rVV10 gives Sc2AlN3 in P-3m1 (+1% uniaxial strain along [11-20]) a strain energy per atom of 1.094 meV/atom and a stress along the uniaxial loading direction (positive for tension) of 3.276 GPa.
LDA gives Al3P2As in No. 156 a bulk modulus of 84 GPa.
PBE gives Co4Hf4Si7 in No. 139 (+3% biaxial strain parallel to (001), zero out-of-plane strain) a mean NN distance of 2.529 angstrom, a minimum first-shell distance around Si of 2.413 angstrom and a longest center-to-vertex distance in the Si coordination polyhedron of 2.900 angstrom.
PBEsol predicts that HfTaC2 in No. 123 has a lattice parameter a of 3.202 angstrom, a c-axis lattice parameter of 4.516 angstrom, a mass per unit volume of 13.76 g/cm^3 and a mean NN distance of 2.258 angstrom. Experimentally, Ta0.5Hf0.5C (alloy, rock salt, Fm-3m) has a density of 13.6 g/cm³ (X-ray diffraction).
PBEsol gives TiSi2O6 in No. 21 (biaxial ε_∥ = +1.5%, (001) plane) (remark: doubtful) a directionally averaged hole effective mass (harmonic mean) of 2.306 m_e.
LDA predicts that zinc-blende indium(III) arsenide in No. 216 (under uniaxial strain of +0.75% in the [111] direction) has a V/N of 27.5 Å3/atom. In experiments on unstrained InAs (F-43m), the volume is 27.79 Å³/atom (diffraction).
PBEsol gives BiAlO3 in No. 148 (at 4.5 GPa) a lattice parameter a of 5.007 angstrom, a mass per unit volume of 7.458 g/cm^3 and a mean NN distance of 1.932 angstrom. Experimentally, BiAlO3 (perovskite, R3c) at ambient pressure has a density of 8.201 g/cm³ (from unit-cell volume).
PBEsol predicts that ScBa2Cu3O7 in No. 47 (at 8 GPa) has a longest center-to-vertex distance in the Cu coordination polyhedron of 1.909 angstrom and a relative change in volume ΔV/V_0 of -5.326 %.
PBE predicts that CoNiSi2 in No. 25 has a ΔH_f of -0.46 eV/atom.
rev-vdW-DF2 gives GaBP2 in No. 160 (biaxial ε_∥ = -4.5%, (0001) plane) a V/N of 14.9 Å3/atom.
PBEsol gives KMgScN2 in No. 115 (under uniaxial strain of +2.4% in the [001] direction) (remark: without LO-TO splitting) a highest-frequency Γ mode without LO–TO splitting of 502 cm^-1.
MACE-MPA-0 (machine-learned potential) predicts that LaYAl2O6 in I-42m (-3% uniaxial strain along [001]) has a V/N of 10.7 Å3/atom.
PBEsol gives hexagonal Ni2In in No. 194 a DOS within ~0.2 eV of E_F of 0.684 states/eV per atom.
PBE+D3(BJ) gives Pt3SSe5 in R3 (-1.5% biaxial strain in the (0001) plane) (remark: doubtful) a DOS within ~0.2 eV of E_F of 0.193 states/eV per atom.
r2SCAN gives cubic gallium(III) phosphide (under uniaxial strain of -1% in the [110] direction) (remark: without LO-TO splitting) a highest-frequency Γ mode without LO–TO splitting of 367 cm^-1. When unstrained GaP (F-43m) is measured, the highest zone-centre phonon is 366 cm⁻¹ (300 K, infrared reflectivity).
PBE predicts that PdNi in No. 166 (under uniaxial strain of -1% in the [11-20] direction) has a lattice parameter a of 2.699 angstrom, a c-axis lattice parameter of 12.73 angstrom, a mass per unit volume of 10.31 g/cm^3, a mean NN distance of 2.630 angstrom, a minimum first-shell distance around Pd of 2.630 angstrom and a longest center-to-vertex distance in the Pd coordination polyhedron of 2.699 angstrom.
LDA predicts that MnFe2 in C2/m (-1.2% uniaxial strain along [001]) has a DOS within ~0.4 eV of E_F of 1.116 states/eV per atom and a maximum local spin moment of 1.784 μ_B.
PW91 predicts that Fe2CoPt2Cu3 in No. 25 has a DOS within ~0.2 eV of E_F of 0.700 states/eV per atom, a spin polarisation near the Fermi level of -60.01 % and a maximum local spin moment of 2.934 μ_B.
LDA gives Co2Si (dicobalt silicide) in No. 62 (spin-unpolarized) (remark: doubtful: it includes the strain energy of another functional's geometry) an energy relative to the ferromagnetically initialized state of 2.82 meV per Co atom.
r2SCAN gives Sc4AlN5 in No. 139 (at 10 GPa) a theoretical band gap of 0.35 eV.
revPBE predicts that ZrSiO4 (zirconium orthosilicate) in No. 149 (remark: doubtful: it includes the strain energy of another functional's geometry) has a ΔH_f of -2.94 eV/atom. In experiments on ZrSiO4 (I41/amd), the formation enthalpy is -2024 kJ/mol (298 K, NIST-JANAF thermochemical tables).
PBE gives ScGa2AlO6 in No. 146 (+1.5% [0001]/[11-20] shear strain) a mean NN distance of 1.942 angstrom, a minimum first-shell distance around Sc of 2.041 angstrom and a longest center-to-vertex distance in the Sc coordination polyhedron of 2.214 angstrom.
r²SCAN+rVV10 gives wurtzite cadmium(II) telluride in No. 186 a theoretical minimum vertical band gap of 1.300 eV. Measurements on CdTe (P63mc) find a band gap of 1.47 eV (film, UV-Vis absorption).
PBEsol gives L10 PtFe in No. 123 (remark: not the ground state) a lattice parameter a of 2.701 angstrom, a c-axis lattice parameter of 3.651 angstrom, a mass per unit volume of 15.65 g/cm^3, a mean NN distance of 2.642 angstrom, a minimum first-shell distance around Fe of 2.642 angstrom and a longest center-to-vertex distance in the Fe coordination polyhedron of 2.701 angstrom. As measured, it has a = 2.719, c = 3.722 Å (ordered FePt, small tetragonal cell). As measured, PtFe (tetraferroplatinum, tetragonal, P4/mmm) has a density of 15.16 g/cm³.